crystal, space group, system, functional, remark, result, experimental value
Ta2Co, #140, -1% biaxial strain in the (110) plane, PBEsol, "doubtful: the average over energy may be far from the value at the Fermi level itself, and can even change the other way", density of states within about 0.2 eV of the Fermi level 0.813 states/eV per atom, -
CoNi2Al, #123, on the lattice of CoNi2Ga, PBEsol+DMFT, -, largest lasting moment of a d shell in the paramagnet 0.770 μB; largest instantaneous moment of a d shell 1.526 μB; mass enhancement of the quasiparticles 2.012, -
V3Cr5, #123, +2% biaxial strain in the (110) plane, r2SCAN, -, lattice constant a 2.868 Å; lattice constant c 11.79 Å; density 7.071 g/cm³; mean distance to the nearest neighbour 2.444 Å; shortest distance from V to its first shell of neighbours 2.470 Å; longest distance from V to its first shell of neighbours 2.583 Å, -
Hf2MoSiC4, #156, -, r2SCAN, -, lattice constant a 3.369 Å; lattice constant c 11.16 Å; density 8.012 g/cm³; mean distance to the nearest neighbour 2.006 Å, -
WVSiGe3, #5, -, PET-OMat-S (machine-learned potential), without LO-TO splitting, top optical phonon 364 cm-1, -
Cs2KSnOF5, #107, -2.4% uniaxial strain along [110], r²SCAN+rVV10, -, calculated band gap 3.60 eV, -
Ga4PAsBiSb, #6, -, r2SCAN, -, volume 25.8 Å³/atom, -
MgAgHg2Te4, #40, -, r²SCAN+SOC, -, density of states within about 0.4 eV of the Fermi level 0.427 states/eV per atom, -
Fe5Ga, #123, on the lattice of Fe5Si, r²SCAN+rVV10, -, density of states within about 0.2 eV of the Fermi level 0.538 states/eV per atom; spin polarisation near the Fermi level -47.07 %; largest spin moment on one atom 2.769 μB, -
GaAlNSb, #10, -, PET-OMAD-S (machine-learned potential), without LO-TO splitting, top optical phonon 794 cm-1, -
AlB3N4, Imm2, -, r²SCAN+D3(BJ), -, calculated band gap 2.94 eV, -
C6H8N3O5Re, #2, at 4 GPa, r²SCAN+D3(BJ), -, volume 8.6 Å³/atom, "C6H8N3O5Re (P-1) at ambient pressure: volume = 10.56 Å³/atom (292 K, diffraction)"